Calculated properties

[DFT (PBE)] CaAgAs (P63/mmc): mean atomic volume = 23.1 Å3/atom [observed: CaAgAs (P-62m): volume 21.32 Å³/atom (diffraction)]
[SevenNet-0 (machine-learned potential)] K2TaNbO6 (Fm-3m): mean atomic volume = 13.2 Å3/atom